{"compound": "RuCo3", "space_group": "P63/mmc", "system": "(0001)-oriented surface, 4.0 Å film", "method": "DFT (r2SCAN)", "magnetic moment per atom [μ_B/atom]": 1.69}
{"compound": "FeI2", "system": "nanosheet, under +0.5% of biaxial strain in its plane", "method": "hybrid DFT (HSE06)", "remark": "not the ground state; doubtful: this k-mesh is coarse for a metal", "vacuum work function [eV]": 5.25}
{"compound": "tr3-CaSi2", "method": "DFT (r2SCAN)", "cell length a [angstrom]": 3.836, "unit-cell parameter c [angstrom]": 15.84, "measured": "a = 3.825, c = 15.882 Å (3-layer polytype, powder X-ray diffraction)"}
{"compound": "Sn2SiGeSe2S6", "system": "sheet", "method": "DFT-LDA", "E_vac − E_CBM [eV]": 6.01}
{"compound": "β-AlNi", "method": "DFT-LDA", "remark": "doubtful: it includes the strain energy of another functional's geometry", "ΔHf [eV atom⁻¹]": -0.69, "measured": "formation enthalpy -118 kJ/mol (β′, 298 K)"}
{"compound": "Bi2Sb2SeSTe4", "system": "nanosheet", "method": "MACE-MPA-0 (machine-learned potential)", "mixing energy relative to isostructural BiSbSeTe2 and BiSbSTe2 sheets [meV per atom]": -3.414}
{"compound": "GeSe2", "space_group": "Fdd2", "system": "(010)-oriented surface, 9.7 Å film", "method": "DFT-LDA", "ionization potential [eV]": 5.98}
{"compound": "In2Ga2AsSb3", "space_group": "Cm", "method": "DFT (r2SCAN)", "volume per atom [Å3/atom]": 30.3}
{"compound": "zinc-blende SnC", "space_group": "F-43m", "system": "N substituting for C, 25% N", "method": "DFT (PBEsol)", "calculated occupied-unoccupied gap [eV]": 0.000}
{"compound": "anatase HfO2", "space_group": "I41/amd", "system": "neutral Hf vacancy, 30-atom cell", "method": "DFT (PBE)", "average nearest-neighbor outward relaxation at the defect site [angstrom]": 0.210, "largest atomic shift in the host crystal [angstrom]": 0.271}
{"compound": "chalcopyrite MgSiP2", "method": "HSE06@PBE", "calculated energy gap [eV]": 1.93, "measured": "band gap 2.34 eV (chalcopyrite, UV-vis-NIR transmittance)"}
{"compound": "tetragonal WSi2", "system": "Ga-on-Si substitution, 5.56% Ga", "method": "DFT (PBE)", "remark": "doubtful", "N(E) within ~0.4 eV of EF [states/eV per atom]": 0.169}
{"compound": "SrBa3Li2Na2H12", "space_group": "P-4m2", "system": "Hg-on-Li substitution, 1 in 4", "method": "PBE+D3(BJ)", "remark": "doubtful: it includes the strain energy of another functional's geometry", "substitution energy [eV]": 3.44}
{"compound": "Mg2CaAsN", "space_group": "C2/m", "method": "DFT-LDA", "harmonic average of the effective mass of holes over crystal directions [m_e]": 0.316}
{"compound": "SbAlSe3", "space_group": "P3m1", "system": "Ti substituting for Sb, 25% Ti", "method": "HSEsol", "calculated occupied-unoccupied gap [eV]": 1.240}
{"compound": "In2PAs", "space_group": "R3m", "system": "(11-20) surface, 10.6 Å film", "method": "DFT (r2SCAN)", "remark": "doubtful: it includes the strain energy of another functional's geometry", "surface energy γ [J/m²]": 0.63}
{"compound": "WMoO6", "space_group": "Pmn21", "system": "sheet, 2 layers", "method": "rev-vdW-DF2", "average nearest-neighbor distance [angstrom]": 1.788, "vertical height h between the lowest and highest atoms [angstrom]": 13.61, "average interlayer spacing [angstrom]": 7.224}
{"compound": "RbKSr6", "space_group": "P-6m2", "method": "DFT-LDA", "N(E) within ~0.4 eV of EF [states/eV per atom]": 0.874}
{"compound": "PbCs2GeBr6", "space_group": "I4/m", "method": "DFT (PBE)", "volume per atom [Å3/atom]": 38.8}
{"compound": "B27 TiSi", "method": "DFT (PBEsol)", "cell length a [angstrom]": 6.454, "lattice constant b [angstrom]": 3.621, "unit-cell parameter c [angstrom]": 4.962, "ρ [g/cm^3]": 4.351, "average nearest-neighbor distance [angstrom]": 2.467, "minimum atomic pair distance r_min [angstrom]": 2.390, "measured": "a = 6.55, b = 3.64, c = 4.99 Å (published cell of synthetic TiSi, on the paper's own axes), density 4.34 g/cm³ (orthorhombic, printed as specific gravity)"}
{"compound": "GeS2", "space_group": "Ibam", "system": "Al-on-Ge substitution, under -2.4% of biaxial strain in the (001) plane, 1 in 12", "method": "DFT (r2SCAN)", "total spin magnetic moment of the cell [μB]": 0.998, "maximum site-projected spin moment [μB]": 0.099}
{"compound": "WSeS", "space_group": "C2/m", "system": "nanosheet, 4 layers", "method": "r²SCAN+D3(BJ)", "calculated energy gap [eV]": 1.23, "measured": "WSeS (P3m1): optical gap 1.9 eV (film, 1 layer, 0 K, photoluminescence)"}
{"compound": "B2 RhSc", "system": "neutral Rh on the Sc site, 32-atom cell", "method": "DFT (r2SCAN)", "remark": "doubtful: the moment doesn't fit the electron count, so bands are partly filled on this k-mesh", "total spin magnetic moment of the cell [μB]": 1.822, "maximum site-projected spin moment [μB]": 0.637}
{"compound": "GaInO3", "space_group": "R3c", "method": "HSE06@PBE", "calculated width of the largest electronic gap close to EF [eV]": 3.298, "calculated occupied-unoccupied gap [eV]": 3.298, "measured": "GaInO3 (β-Ga2O3 type, C2/m): band gap 3.3 eV (approximate)"}
{"compound": "SnSi", "space_group": "P63mc", "method": "DFT (PBE)", "ΔHf [eV atom⁻¹]": 0.16}
{"compound": "SnSiO4", "space_group": "Pc", "system": "(010)-oriented surface, 16.0 Å film", "method": "HSE06@PBE", "E_vac − E_CBM [eV]": 5.15}
{"compound": "epsilon-Ti2N", "system": "neutral N self-interstitial, 24-atom cell, Ti-rich", "method": "SevenNet-0 (machine-learned potential)", "ΔEf [eV]": 2.37}
{"compound": "LaCu2", "space_group": "P6/mmm", "system": "(10-11) surface, 10.5 Å film", "method": "SevenNet-0 (machine-learned potential)", "surface energy γ [J/m²]": 0.69}
{"compound": "AgCsF3", "space_group": "I4/mcm", "system": "(100)-oriented surface, 6.3 Å film", "method": "DFT (r2SCAN)", "surface energy γ [J/m²]": 0.33}
{"compound": "SiO2", "space_group": "P1", "system": "neutral interstitial F, 24-atom cell, O-rich", "method": "DFT (PBE)", "remark": "doubtful: it includes the strain energy of another functional's geometry", "ΔEf [eV]": -0.20}
{"compound": "NiO", "space_group": "P42/mmc", "system": "(101)-oriented surface, 9.7 Å film", "method": "RPBE", "vacuum work function [eV]": 4.84, "measured": "NiO (Fm-3m): work function 6.3 eV (photoemission spectroscopy)"}
{"compound": "AlPdTiAs", "space_group": "Pmn21", "method": "PET-OMat-S (machine-learned potential)", "Hill-averaged shear modulus GH [GPa]": 30.86, "Young's modulus E in the Hill approximation [GPa]": 84.31}